Calculated properties

## Cu2O (copper oxide) (space group Pn-3m, cubic), uniaxial [001] strain of +1.5%
PBE+D3(BJ) results
lowest zone-centre optic mode frequency (negative when imaginary): 63.88 1/cm

## B2 CoFe (space group Pm-3m, cubic)
GGA-PBEsol results
mean atomic volume: 11.1 Å^3/atom
measured: volume 11.66 Å³/atom (diffraction)

## HfTiV2Si4 (space group Pm), +1.5% shear strain between [100] and [010]
r2SCAN+rVV10 results
electronic DOS in a window of about ±0.2 eV centered on the Fermi energy: 0.566 states/eV per atom

## PtNiAl intermetallic (space group P3m1, trigonal)
EAM (force field) results
remark: doubtful: it relaxed to a cell whose proportions differ from the given one's by over 8%
lowest zone-centre optic mode frequency (negative when imaginary): 87.45 1/cm